Computed values

crystal, symmetry, case, theory, remark, result, measured
L12 Au3Cu, -, -, WC, -, DOS within ~0.4 eV of E_F 0.301 states/eV per atom, -
Sr3Cu2Sn4, C2/m, "(110) surface, 8.5 Å film", PET-MAD-S 1.6 (machine-learned potential), -, surface energy σ 0.78 J m⁻², -
KLaGeSe4, P21, "neutral La vacancy, 28-atom cell, from the pure elements", PET-MAD-S 1.6+D3(BJ) (machine-learned potential), -, formation energy 8.14 eV, -
C1 Mg1 N2, Pnma, "phosphorus atom occupying a nitrogen lattice site (site 2 of 2), 1 in 16", vdW-DF3-opt2, doubtful: it includes the strain energy of another functional's geometry, substitution energy 3.53 eV, -
Al1 H1 P1 Rb1, P6_3mc, -, WC, doubtful: it includes the strain energy of another functional's geometry, enthalpy of formation -0.55 eV atom⁻¹, -
6R-TaS2, -, "lithium atom occupying a tantalum lattice site (site 2 of 2), 1 in 8", rev-vdW-DF2, -, DOS within ~0.4 eV of E_F 0.456 states/eV per atom, -
Li2 S1, P6_3/mmc, "(11-20) facet, 9.7 Å film", r2SCAN, -, CBM depth below vacuum 1.49 eV, -
C1 Sc5, R-3m, "oxygen atom occupying a carbon lattice site, 1 in 4", TM, doubtful: it includes the strain energy of another functional's geometry, substitution energy -5.18 eV, -
Pd1 Se1 Te1, P2_1/m, -, r2SCAN+SOC, -, DOS within ~0.2 eV of E_F 0.446 states/eV per atom, -
Cl4 Cs2 Mg1, I4/mmm, -, MACE-MPA-0+D3(BJ) (machine-learned potential), -, V/N 31.4 Å³ per atom, Cl4 Cs2 Mg1 (Pnma): volume = 34.72 Å³/atom (diffraction)
NbNi3, -, "(0001) film, about 13 Å thick, with V for the outermost Nb", PBEsol, -, WF 5.01 eV, -
Mg3 Ni8 Sn1, Cm, "neutral magnesium vacancy (next to 4 Mg and 12 Ni), 36-atom cell, from the pure elements", r2SCAN, -, formation energy 2.20 eV, -